Computed values

According to DFT-PBE, the magnesium mercury fluoride MgHgF₃ in Pm-3m has an average volume per atom of 14 Å³/atom.
According to DFT-PBEsol, wolframite-type ScNbO4 in P2/c (-2% biaxial strain in the (001) plane) has an electron effective mass m* of 1.77 m₀.
At the PET-OMAD-S (machine-learned potential) level, the Zr-Cd compound ZrCd₃ in I4/mmm shows an average volume per atom of 20 Å³/atom. Measurements on ZrCd3 (P4/mmm) find a volume of 20.99 Å³/atom (diffraction).
At the DFT-PBEsol level, the zirconium tantalum nitride ZrTa₅N₆ in C2/m shows a heat of formation of -1.2 eV per atom.
At the TPSS level, rock-salt europium monosulfide (-0.8% uniaxial strain along [111]) shows a net spin moment of 3.5 Bohr magnetons per atom. Measurements on unstrained EuS (Fm-3m) find a saturation moment per atom of 3.42 μB.
According to DFT-PBE, ordered MoSe₀.₅Te₁.₅ in P3m1 (-2.25% biaxial strain in the (0001) plane) has an electron effective mass m* of 0.42 m₀.
At the AM05 level, Pd2Ge in P63/mmc (remark: doubtful: the k-mesh, or the interpolation on it, may be too coarse) shows an electronic DOS in a window of about ±0.2 eV centered on the Fermi energy of 0.509 states/eV per atom.
At the PBE+D3(BJ) level, the cesium mercury fluoride Cs₂HgF₄ in I4/mmm (+1.5% biaxial strain in the (001) plane) shows a strain-induced change in total energy of 1.866 meV/atom and a mean in-plane normal stress in the tension-positive convention of 0.847 GPa.
At the DFT-r2SCAN level, HfZr3O8 in P-4m2 (+1.6% biaxial strain in the (001) plane) shows an average volume per atom of 11 Å³/atom.
According to PET-OMat-S (machine-learned potential), In8P7As in Fmm2 has a heat of formation of -0.2 eV per atom.
According to AM05, scandium orthotantalate (ScTaO₄) in I-4m2 (remark: doubtful) has an electron effective mass m* of 0.48 m₀.
At the DFT (LDA) level, ordered WS₁.₅Te₀.₅ in P-6m2 (P3m1 order with 15% unlike pairs) shows an energy per atom referenced to the P3m1-ordered phase with 20% unlike pairs of 5.947 meV/atom.
According to DFT-PBE, ordered Mg₀.₂₅Zn₀.₇₅O in P3m1 has an average volume per atom of 12 Å³/atom.
According to DFT-PBEsol, In₂HfSiO₇ in Cm has a mean Hf-site bond distance (CN = 4) of 1.960 Å.
At the MACE-MPA-0 (machine-learned potential) level, CV2 in P-3m1 (+2.25% biaxial strain in the (0001) plane) (remark: without LO-TO splitting) shows a highest optical phonon frequency at Γ of 538 cm^-1.
At the DFT-PBE level, the lutetium cobalt phosphide Lu₂Co₁₂P₇ in P-6 shows an average volume per atom of 12 Å³/atom.
At the WC level, Ba3SrNb2O9 in P63/mmc (at 4 GPa) shows a directionally averaged hole effective mass (harmonic mean) of 2.250 m₀.
According to PET-OMAD-S (machine-learned potential), HgZnSSe in R3m (-1% biaxial strain in the (0001) plane) has an average volume per atom of 23 Å³/atom.
According to DFT (LDA), the gold copper oxide AuCuO in Cmme (at 3 GPa) has an average volume per atom of 14 Å³/atom.
At the SevenNet-l3i5 (machine-learned potential) level, the strontium hafnium zirconium oxide Sr₂HfZrO₆ in P4/mcc (+0.75% biaxial strain in the (001) plane) shows an average volume per atom of 14 Å³/atom.
According to PET-OMat-S+D3(BJ) (machine-learned potential), La3ReO8 in Cmcm (+3.38% shear strain between [010] and [100]) has a strain-induced change in total energy of 3.506 meV/atom and a shear stress of 2.362 GPa.
According to PBE+U, the lanthanum copper iron oxide La₄CuFeO₈ in Cmmm has a net spin moment of 0.3 Bohr magnetons per atom.
According to WC, TiTaSiGe in Pmmm (-1% biaxial strain in the (010) plane) has an electronic DOS in a window of about ±0.2 eV centered on the Fermi energy of 0.457 states/eV per atom, a strain-induced change in total energy of 3.797 meV/atom and a mean in-plane normal stress in the tension-positive convention of -4.137 GPa.
At the PBE+U level, the barium cobalt chromium oxide Ba₅CoCr₄O₁₄ in P-3m1 shows a net spin moment of 0.4 Bohr magnetons per atom.
At the Tersoff (force field) level, Ge3Si in R-3m (+1.5% biaxial strain in the (0001) plane) shows a lowest zone-centre optic mode frequency (negative when imaginary) of 74.48 cm^-1.
At the DFT-PBE level, the Al-Cu compound AlCu in R-3m (+1.6% biaxial strain in the (10-10) plane) shows an electronic DOS in a window of about ±0.2 eV centered on the Fermi energy of 0.330 states/eV per atom, a strain-induced change in total energy of 3.072 meV/atom and a mean in-plane normal stress in the tension-positive convention of 2.502 GPa.
According to GFN1-xTB (tight binding), ordered InP₀.₂₅As₀.₇₅ in Cmm2 (+2.4% biaxial strain in the (100) plane) has a strain-induced change in total energy of 8.078 meV/atom and a mean in-plane normal stress in the tension-positive convention of 1.992 GPa.
At the DFT (LDA) level, body-centered cubic tantalum metal shows an electronic DOS in a window of about ±0.2 eV centered on the Fermi energy of 1.263 states/eV per atom, an average Fermi velocity of 6.435 10⁵ m/s, a Drude plasma energy ħω_p averaged over directions of 9.504 eV and an orientation-averaged ρλ product of 3.986 10⁻¹⁶ Ω m². Measurements on Ta (Im-3m) find a plasma energy of 7.2 eV (295 K, Drude fit).
At the DFT-PBEsol level, C15 ZrFe₂ shows a lowest zone-centre optic mode frequency (negative when imaginary) of 167.3 cm^-1.
At the MACE-MPA-0 (machine-learned potential) level, AlVO4 in P-421m (at 8 GPa) shows an average volume per atom of 9 Å³/atom.
According to MACE-MPA-0 (machine-learned potential), the silver niobium oxide Ag₃NbO₄ in C2/c has an average volume per atom of 17 Å³/atom.
According to vdW-DF-C09, In₃GaSbBi₃ in Pmm2 (+1% uniaxial strain along [100]) has an electronic DOS in a window of about ±0.2 eV centered on the Fermi energy of 0.323 states/eV per atom.